DFT results

Calculations on Sr2TiSnO6 [Pmm2] (on the lattice of Ba2TiSnO6) with optB86b-vdW yield a calculated electronic band gap of 1.99 eV.
With r²SCAN+rVV10, we obtain for trigonal ordered GeS1.6Se0.4 [P-3m1, #164] (remark: doubtful: it includes the strain energy of another functional's geometry) an E_form of -0.30 eV atom⁻¹.
With MACE-MPA-0 (machine-learned potential), we obtain for ZrTaAlC [P3m1] a v_t (polycrystal) of 3.324 km/s and a θ_D^el of 439.1 K.
With SevenNet-l3i5 (machine-learned potential), we obtain for hexagonal Cu2InGaO5 (copper indium gallium oxide) [P63/mmc, #194] a single-crystal elastic constant C44 of 38.82 GPa, a ν_H of 0.403, an aggregate compressional wave velocity V_P of 5.477 km/s, a v_t (polycrystal) of 2.205 km/s and a θ_D^el of 324.5 K.
With PBE+U, we obtain for monoclinic Ca3Mn4BiO12 (calcium manganese bismuth oxide) [Pm, #6] an E_form of -2.35 eV atom⁻¹.
Calculations on Ca3ZrHf2O9 [P4/mmm] with DFT-r2SCAN (remark: doubtful: it includes the strain energy of another functional's geometry) yield an E_form of -3.45 eV atom⁻¹.
With DFT-PBE, we obtain for Ni4SiGeO8 [F-43m] (-4.5% biaxial strain in the (001) plane) (remark: doubtful) an average electron effective mass of 0.98 mₑ.
With DFT-PBEsol, we obtain for a 2D form of P2Se3 (uniaxially strained in-plane by +2%, normal to a shortest lattice vector) an ionisation energy of 5.39 eV.
With DFT-PBE, we obtain for orthorhombic WVO4 (tungsten vanadium oxide) [Cmmm, #65] ((010) in-plane biaxial strain of +1%, no out-of-plane cell relaxation) a net magnetic moment μ of 0.37 μ_B/atom.
With DFT-PBE, we obtain for rhombohedral SrMgSe2 (strontium magnesium selenide) [R-3m, #166] ((0001)-plane biaxial strain: +1.5%) an average volume per atom of 26.3 Å^3/atom.
Calculations on rhombohedral KTiPI [R3m, #160] with MACE-MPA-0 (machine-learned potential) yield a minimum optical phonon frequency ω_min at the Γ point (imaginary modes negative) of 67.93 cm-1.
With DFT-PBE, we obtain for tetragonal ordered Zn2Ge0.5Si0.5O4 [I-4, #82] an E_form of -1.76 eV atom⁻¹.
Calculations on WC-type VN [P-6m2, #187] with PW91 (remark: doubtful) yield an electronic density of states near the Fermi level (within about 0.2 eV) of 0.158 states/eV per atom.
Calculations on orthorhombic ordered Hf0.5Ti0.5Si2 [F222, #22] with PET-OMat-S (machine-learned potential) yield a bulk modulus B_0 of 134 GPa.
When unstrained BaCoSO (orthorhombic, BaZnSO type, Cmcm) is measured, the ordered moment is 3.017 μB (single crystal, for Co, 100 K, neutron Laue diffraction refinement). With DFT-PBE, we obtain for BaCoSO [Cmcm] (-2% biaxial strain in the (100) plane) an electronic density of states near the Fermi level (within about 0.2 eV) of 0.500 states/eV per atom, a max. atomic spin moment m_s of 2.201 μ_B, an elastic strain energy of 6.372 meV/atom and an avg. in-plane stress (+ = tension) of -2.653 GPa.
Calculations on tetrataenite (NiFe) with DFT (LDA) (remark: without LO-TO splitting) yield a highest-frequency Γ mode without LO–TO splitting of 311 cm-1.
Calculations on tetragonal Sr2HgH6 (strontium mercury hydride) [I4/mmm, #139] with DFT-r2SCAN yield an E_form of -0.29 eV atom⁻¹.
With DFT-PBEsol, we obtain for cubic SnSe (tin selenide) [F-43m, #216] a ΔE relative to the B1 phase of 332.4 meV/atom.
With PBE+U, we obtain for orthorhombic K2Na3NiO4 (potassium sodium nickel oxide) [Pmn21, #31] an E_form of -1.40 eV atom⁻¹.
Calculations on Si3Ge3N8 [Pm] with PW91 yield a calculated electronic band gap of 3.03 eV.
Calculations on tetragonal ordered PbHf0.5Zr0.5O3 [I4mm, #107] (at a pressure of 5 GPa) with DFT-r2SCAN yield a unit-cell parameter a of 5.780 Å, a c of 8.379 Å, a density of 9.255 g/cc, an average distance from each atom to its closest neighbor of 2.122 Å and an average Zr-site bond length (6 nearest neighbors) of 2.083 Å.
Calculations on cubic Sn5C3 (tin carbide) [P-43m, #215] with DFT-PBEsol yield an electronic density of states near the Fermi level (within about 0.2 eV) of 0.241 states/eV per atom.
Calculations on Pb2ZrNbO6 [Pmm2] with DFT-PBE yield a total density of states (TDOS) at E_F of 0.310 states/eV per atom.
Calculations on a 2D form of TaS2 (tantalum sulfide) (biaxial in-plane strain ε = +3.2%) with DFT (LDA) yield a WF of 5.28 eV.